GGA-PBEsol run on ordered Sc0.5In0.5N in P3m1 finished: calculated band-gap energy = 1.44 eV
GGA-PBE run on C4Nb2TaTi in P4/mmm (remark: doubtful: it includes the strain energy of another functional's geometry) finished: formation enthalpy = -0.72 eV atom⁻¹
PET-MAD-S 1.6 (machine-learned potential) run on alpha-diplatinum silicide, +3% (001) biaxial strain, out-of-plane dimension fixed (remark: without LO-TO splitting) finished: top zone-centre optical mode = 280 cm-1
r²SCAN run on tungsten, +1% biaxial strain parallel to (111) finished: average volume per atom = 16.1 Å³/atom [measured: unstrained W (Im-3m): volume = 15.85 Å³/atom (298 K, diffraction)]